DFT results

Mg2Cd2S3Te(11-20) surface (P3m1), 10.5 Å thick film | r2SCAN+D3(BJ) | electron affinity 3.55 eV
Mo (Im-3m) | PET-OMat-S (machine-learned potential) | atomic volume 15.8 Å^3/atom; vs observed: volume = 15.59 Å³/atom (diffraction)
NbPd2(100) surface (I4/mmm), 6.7 Å thick film | mBEEF | near-Fermi-level density of states (DOS, window half-width ≈ 0.2 eV) 1.126 states/eV per atom
Ti3Nb2Ru5(101) surface (P4/mmm), 12.0 Å thick film | DFT-r2SCAN | near-Fermi-level density of states (DOS, window half-width ≈ 0.2 eV) 0.392 states/eV per atom
NaC(010) surface (Immm), 13.5 Å thick film | HSE12 | calculated energy gap 4.79 eV
K2CaSnO4 (P2/m), neutral Ca_K defect (site 2 of 2), 32-atom host supercell, chemical potentials taken from the elemental phases | DFT-HSE06 (remark: doubtful: it includes the strain energy of another functional's geometry) | formation energy -0.83 eV
Y8Ge3TeSe4 (R-3m), neutral Y_i defect, 32-atom host supercell, chemical potentials taken from the elemental phases | MACE-MPA-0 (machine-learned potential) | formation energy 4.18 eV
ScPt9Sn2 (P4/mmm) | HISS | near-Fermi-level density of states (DOS, window half-width ≈ 0.4 eV) 0.371 states/eV per atom